Simulation summary

Task: estimate the DFT-LDA result for monoclinic CuF2 (remark: not the ground state).
Answer: largest single-site spin moment (m_max) 0.684 μ_B
In experiments on it, the ordered moment is 0.75 μB (for Cu, at 1.9 K, by neutron diffraction, on a powder).

Q: What does GFN1-xTB (tight binding) give for Al5GaP6 (space group P31m) (+1.6% biaxial strain in the (0001) plane)?
A: The strain energy is 4.910 meV atom⁻¹ and the average in-plane stress (tensile positive) is 2.203 GPa.

Q: What does PET-OMat-S (machine-learned potential) give for ZrSi5N8 (space group No. 82) (remark: doubtful: the cell is unstable against strain in DFT)?
A: The elastic constant C44 is 129.9 GPa, the polycrystalline Poisson's ratio ν (Hill average) is 0.342, the polycrystalline longitudinal sound velocity is 9.202 km s⁻¹, the transverse elastic wave velocity in the polycrystal is 4.510 km s⁻¹ and the elastic Debye temperature θD is 683.5 K.

Task: estimate the PW91 result for AlVO2Se2 (space group No. 65) (remark: doubtful: it includes the strain energy of another functional's geometry).
Answer: formation energy from the elements -1.33 eV atom⁻¹